{"formula": "orthorhombic AlGa4As4Sb", "sg": "Imm2, No. 44", "case": "[001] axis strained uniaxially by -2.4%", "xc": "GFN1-xTB (tight binding)", "energy difference ΔE with respect to the unstrained lattice [meV per atom]": 1.968, "tension-positive uniaxial stress [GPa]": -1.042}
{"formula": "wurtzite magnesium oxide", "case": "applied [11-20]–[1-100] shear of +3%", "xc": "DFT-PBEsol", "min. optical phonon freq. at Γ (imag. as negative) [cm^-1]": 187.7, "mean clamped-ion dielectric constant": 3.013, "orientationally averaged refractive index in the long-wavelength limit": 1.736, "measured": "unstrained MgO (Fm-3m): refractive index 1.735 (at 589 nm); unstrained MgO (rocksalt, Fm-3m): electronic permittivity 2.94"}
{"formula": "rhombohedral Ti2Hf2C3N", "sg": "R-3m, No. 166", "case": "[0001] axis strained uniaxially by +3%", "xc": "PET-OMAD-S (machine-learned potential)", "cell volume per atom [Å3/atom]": 11}
{"formula": "rock salt yttrium monosulfide", "sg": "Fm-3m, No. 225", "xc": "DFT-PBE", "calculated density [g cm⁻³]": 4.757, "mean distance to the closest neighbouring atom [Å]": 2.764, "lattice parameter along the a axis [Å]": 5.528, "avg. NN distance at the Y site (6 neighbors) [Å]": 2.764, "measured": "density 4.92 g/cm³ (cubic), a = 5.5 Å (NaCl structure)"}
{"formula": "hexagonal ordered In0.25Al0.75N", "sg": "P-6m2, No. 187", "xc": "HSE06@PBE", "computed minimum vertical band gap [eV]": 3.213}
{"formula": "HfPtSi", "sg": "Pnma", "case": "-1% biaxial strain in the (001) plane", "xc": "DFT-PBEsol", "longest Hf bond length in the first coordination shell [Å]": 3.417, "strain perpendicular to the (001) plane [%]": 0.782}
{"formula": "trigonal NbWS2Se2", "sg": "P3m1, No. 156", "xc": "optB88-vdW", "remark": "without LO-TO splitting", "ω_max(Γ) [cm^-1]": 391}
{"formula": "orthorhombic titanium molybdenum chromium boride TiMo2CrB4", "sg": "Amm2, No. 38", "xc": "DFT-PBE", "ΔHf [eV atom⁻¹]": -0.6}
{"formula": "trigonal ordered ZnSe0.5Te0.5", "sg": "P3m1, No. 156", "xc": "HSE06@PBE", "computed minimum vertical band gap [eV]": 1.216, "measured": "ZnSe0.5Te0.5 (alloy, F-43m): band gap 2.3 eV"}
{"formula": "tetragonal perovskite BTO", "case": "uniaxial strain ∥ [001]: -4.5%, transverse dimensions constant", "xc": "DFT (LDA)", "computed Eg [eV]": 1.7, "measured": "unstrained BaTiO3 (tetragonal, P4mm): band gap 3.3 eV"}
{"formula": "cubic CsO4Cl", "case": "under biaxial strain of +2.4% in the (001) plane, other dimensions fixed", "xc": "PET-MAD-S 1.6 (machine-learned potential)", "min. optical phonon freq. at Γ (imag. as negative) [cm^-1]": 46.69}
{"formula": "trigonal magnesium germanium nitride (MgGeN2)", "sg": "P3m1, No. 156", "xc": "MS2", "min. optical phonon freq. at Γ (imag. as negative) [cm^-1]": 156.6}